DFT results

1. magnesium sesquicarbide (Pnnm, No. 58), at 12 GPa: r2SCAN+rVV10 hole mass (harmonic mean over directions) 1.144 m_e, median energy of the optical transitions 5.236 eV
2. zinc hafnium selenide (Zn2HfSe4) (I-42m, No. 121): DFT-LDA calculated band gap 1.3 eV
3. zinc polonide (Fm-3m, No. 225): PET-MAD-S 1.6 (machine-learned potential) volume 26 Å³ per atom [observed: ZnPo (F-43m): volume 31.39 Å³/atom (diffraction)]
4. titanium ruthenium silicide (TiRu6Si5) (Cmmm, No. 65): r²SCAN volume 13 Å³ per atom
5. karrooite (magnesium dititanate) (Cmcm, No. 63), +3.6% shear strain between [010] and [100]: r²SCAN (remark: doubtful) mean electron effective mass 1.89 electron masses
6. Sc2MnTeO8 (Cmmm), spins alternating (010) planes: TPSSh largest spin moment on one atom 2.854 μB, median energy of the optical transitions 7.442 eV
7. titanium tantalum oxide (TiTaO4) (P2/c, No. 13): MACE-MPA-0 (machine-learned potential) volume 11 Å³ per atom
8. BAl3P3As (P3m1, No. 156): HSE density 2.865 g/cm³, mean distance to the nearest neighbour 2.238 Å, lattice constant a 3.728 Å, lattice constant c 12.50 Å, mean distance from the B site to its 4 nearest neighbours 2.177 Å